GGA-PBEsol gives Zn5S2SeTe2 (space group R3m, no. 160) a mean atomic volume of 23.2 Å³/atom.
BEEF-vdW gives Ba4S3O (space group P-43m) a mean atomic volume of 38.9 Å³/atom.
HSE gives CuZn2AlSe4 (space group Pm, no. 6) a mean atomic volume of 22.6 Å³/atom.
In experiments on BP (F-43m), the volume is 11.77 Å³/atom (diffraction). r2SCAN-L gives BP (space group P42/mnm) a mean atomic volume of 12.3 Å³/atom.
r²SCAN gives BaPtAl6 (space group P4/mmm) a mean atomic volume of 20.6 Å³/atom.
MEAM (force field) gives FeNi5 (space group Cmmm, no. 65) a mean atomic volume of 11.1 Å³/atom.
GGA-PBEsol gives NbMo3As6 (space group Cm) a mean atomic volume of 17.2 Å³/atom.
MACE-MPA-0 (machine-learned potential) predicts that Zr3GaN (space group Cmcm, no. 63) has a mean atomic volume of 17.0 Å³/atom.
GGA-PBEsol gives Ca2LaAlN (space group Cmmm) a mean atomic volume of 23.6 Å³/atom.
r²SCAN gives YTlSeTe (space group P-6m2, no. 187) a mean atomic volume of 31.9 Å³/atom.
SevenNet-l3i5 (machine-learned potential) gives MnV2WO8 (space group Cmmm, no. 65) a mean atomic volume of 11.2 Å³/atom.
PET-OMat-S (machine-learned potential) predicts that FePdNi3 (space group P-1, no. 2) has a mean atomic volume of 12.0 Å³/atom.
rev-vdW-DF2 gives B82-Zr2Al a mean atomic volume of 20.6 Å³/atom.
PET-OMAD-S+D3(BJ) (machine-learned potential) predicts that Tl3Ga3Se4Te2 (space group Cm, no. 8) has a mean atomic volume of 27.5 Å³/atom.
GGA-PBEsol gives NiPdPt2Bi4 (space group P2/m) a mean atomic volume of 21.6 Å³/atom.
HSE gives Rh2ZnPdBi8 (space group I4/mmm, no. 139) a mean atomic volume of 25.8 Å³/atom.